Simulation summary

NdAg3Te3 in R-3, rhombohedral by r²SCAN → G-modulus 14 GPa, E-modulus 37 GPa
AlTe in P6_3/mmc, hexagonal by self-consistent phonons (a learned potential corrected by r²SCAN+rVV10, on DFT's structure as the potential relaxed it when warm) → SCPH lattice vibrational free energy at 600 K (r2SCAN-corrected machine-learned force field) -162.6 meV per atom, anharmonicity measure σ at 600 K from SCPH with an r2SCAN+rVV10-corrected potential 0.278
MgZr4N5 in I4/m, tetragonal by r²SCAN, with independent particles → thin-film extinction coefficient (k) at λ = 248 nm 0.86, refractive index n of the film at 248 nm 2.64
hexagonal Sm(OH)3 by HSE (remark: 4f levels left out) → calculated bandgap energy 5.50 eV
Cu3VO4 in I-42m, tetragonal by r²SCAN+U → magnetic moment per atom 0.00 μB/atom
beta-HfMo2O8 in C2/c by HSE → E_form -2.36 eV atom⁻¹
low-temperature Mn4Al11, (111) surface plane by r²SCAN → γ_surf 1.49 J/m²
Sc2CuSe in Cmcm, temperature: 300 by Boltzmann equation in PET-MAD, on a structure that the potential relaxed and DFT didn't → MLIP-BTE average phonon linewidth normalized by frequency at 300 K 1.06 %, proportion of lattice thermal conductivity due to interband phonon tunnelling at 300 K (Boltzmann transport, machine-learned interatomic potential) 3.31 %, four-phonon scattering fraction for heat-carrying phonons at 300 K (BTE, MLIP) 10.7 %, MFP below which phonons contribute 50% of κ_lat at 300 K (ML potential, BTE) 13.2 nm
Sc5SiS4 in I4/m by a learned potential, quasi-harmonic to first order, on a structure that the potential relaxed and DFT didn't → coefficient of linear thermal expansion parallel to c at 300 K (machine learning force field) 11.3 ×10⁻⁶ K⁻¹
InSiTe3 in P-31m, trigonal by an optimally tuned hybrid with spin-orbit coupling → calculated bandgap energy 0.83 eV
Zn2SiO4 in Pnma, orthorhombic by r²SCAN → atomic volume 10.6 Å^3/atom; vs expt.: Zn2SiO4 (R-3): volume = 12.52 Å³/atom (diffraction)
AgCdO2 in P-1, triclinic by HSE → calculated minimum direct band gap 1.94 eV, calculated Eg (with SOC) 1.46 eV, theoretical density 7.24 g/cm³, ΔE vs. competing phases 92 meV per atom